First-principles data

According to DFT (LDA), Cs2TiF6 (P-3m1) (+2.4% strain along [1-100], no Poisson relaxation) has a theoretical band gap of 5.10 eV.

At the DFT-PBEsol level, Ge4Si3 (R3m) (-1.2% biaxial strain in the (0001) plane) shows a strain energy Es of 4.112 meV/atom and a mean biaxial stress (tension positive) of -2.456 GPa.

According to PBE+D3(BJ), BiScSe2Te (R3m) has a mh* (harmonic average over directions) of 0.986 mₑ, a GH of 21.26 GPa, an E_Hill of 53.32 GPa, an elastic stiffness coefficient c11 of 80.06 GPa and an elastic stiffness coefficient c12 of 24.75 GPa.

According to DFT-PBEsol, ZrSi3O8 (Fmm2) ((100) in-plane biaxial strain of -1.5%) has a strain energy Es of 3.937 meV/atom and a mean biaxial stress (tension positive) of -1.835 GPa.

At the PET-MAD-S 1.6 (machine-learned potential) level, Zr3Nb2C5 (I4/mmm) (remark: without LO-TO splitting) shows a highest Γ-point phonon frequency of 617 1/cm.

At the SevenNet-0 (machine-learned potential) level, ZnTaO3 (Pm-3m) shows a GH of 56.88 GPa, an E_Hill of 155.4 GPa, an elastic stiffness coefficient c11 of 339.1 GPa, an elastic stiffness coefficient c12 of 120.1 GPa, an elastic stiffness coefficient c44 of 35.51 GPa and an isotropic Poisson ratio (VRH) of 0.366.

According to DFT-PBE, VFe5Co4 (P4/mmm) (remark: doubtful) has a density of states N(E) averaged over approximately EF ± 0.2 eV of 1.138 states/eV per atom, a spin polarization ratio near the Fermi energy of -34.85 % and a maximum atom-resolved spin moment of 2.696 μ_B.

According to DFT (r2SCAN), NbAs (I41md) has a bulk modulus K of 172 GPa. As measured, it has a bulk modulus of 179.6 GPa (tetragonal, powder, 300 K, high-pressure XRD).